{"compound": "erbium (Er)", "space_group": "P6₃/mmc", "expt.": "volume 30.64 Å³/atom (diffraction)", "method": "HSEsol", "cell volume per atom [Å³/atom]": 30}
{"compound": "zirconium triselenide (ZrSe₃)", "space_group": "P2₁/m", "method": "DFT (PBEsol)", "ΔE_f [eV per atom]": -1.1}
{"compound": "YCo₃B₂", "space_group": "P6/mmm", "expt.": "a = 5.033 Å (298 K)", "method": "r2SCAN+rVV10", "unit-cell edge length a [angstrom]": 5.019, "unit cell dimension c [angstrom]": 2.935}
{"compound": "chromite (FeCr₂O₄)", "expt.": "a = 8.361 Å (spinel)", "method": "DFT (r2SCAN)", "unit-cell edge length a [angstrom]": 8.354}
{"compound": "Fe3C-type Pd₃Si", "expt.": "formation enthalpy -253 kJ/mol (298 K)", "method": "revTPSS", "ΔE_f [eV per atom]": -0.6}
{"compound": "YAu₃", "space_group": "Pmmn", "system": "using the r²SCAN-relaxed structure", "method": "RPA", "cohesive energy E_coh [eV per atom]": 4.26}
{"compound": "AgI", "space_group": "F-43m", "expt.": "static permittivity 10 (sphalerite)", "method": "r2SCAN+D3", "static dielectric constant κ": 6}
{"compound": "bismuth tellurochloride (BiTeCl)", "space_group": "P6₃mc", "expt.": "formation enthalpy -165.2 kJ/mol (298 K, from decomposition vapour pressure data)", "method": "HSE06, corrected for spin-orbit coupling", "ΔE_f [eV per atom]": -0.5}